DFT results

Compound  Symmetry  Case  Theory  Result  measured
HfMoSi$_{4}$C$_{6}$  Pmm2, orthorhombic  -  LDA  DOS near E$_{F}$ (about ±0.4 eV) 0.189 states/eV per atom  -
ScNi$_{4}$Cd  F-43m, cubic  at the lattice parameters of ScNi$_{4}$Zn  r²SCAN  DOS near E$_{F}$ (about ±0.2 eV) 0.596 states/eV per atom; Drude plasma energy ħω_p averaged over directions 4.012 eV; direction-averaged ρλ 11.76 10⁻¹⁶ Ω m²  -
TiMoC  Pmn2$_{1}$, orthorhombic  -  GGA-PBEsol  lowest zone-center optical phonon frequency (negative if imaginary) 172.2 cm-1  -
Ga$_{3}$AsSb$_{2}$  P3m1, trigonal  -  HSE  DOS near E$_{F}$ (about ±0.2 eV) 0.012 states/eV per atom  -
magnesium orthosilicate  P-3m1, trigonal  -  PET-OMAD-S (machine-learned potential)  mean phonon thermal conductivity κ$_{ph}$ at a temperature of 300 K 8.867 W m-1 K-1; in-plane (⊥ c) lattice thermal conductivity at 300 K 6.327 W m-1 K-1; κ$_{ph}$ ∥ c at 300 K 13.95 W m-1 K-1; average κ$_{L}$ at 300 K (isotopically pure) 9.038 W m-1 K-1  Mg2SiO4 (forsterite, Pnma): thermal conductivity 3.46 W/(m K) (ceramic), thermal conductivity 3.3 W/(m K) (ceramic)
Ba3As2Bi  P-62m  -  r²SCAN  lowest zone-center optical phonon frequency (negative if imaginary) 40.13 cm-1; mean phonon thermal conductivity κ$_{ph}$ at a temperature of 300 K 0.970 W m-1 K-1; in-plane (⊥ c) lattice thermal conductivity at 300 K 1.045 W m-1 K-1; κ$_{ph}$ ∥ c at 300 K 0.820 W m-1 K-1; average κ$_{L}$ at 300 K (isotopically pure) 0.971 W m-1 K-1  -
magnesium boron nitride  P4/mmm, tetragonal  -  GGA-PBEsol  Voigt–Reuss–Hill shear modulus 51.62 GPa; E$_{Hill}$ 135.6 GPa; elastic constant C$_{11}$ 281.9 GPa; elastic constant C$_{12}$ 23.31 GPa; elastic constant C$_{13}$ 51.73 GPa  -
IGZO  R3m, rhombohedral  -3% isotropic strain within the (0001) plane  r²SCAN  calculated bandgap 1.73 eV  unstrained InGaZnO4 (R-3m): band gap 3.27 eV (powder, optical gap)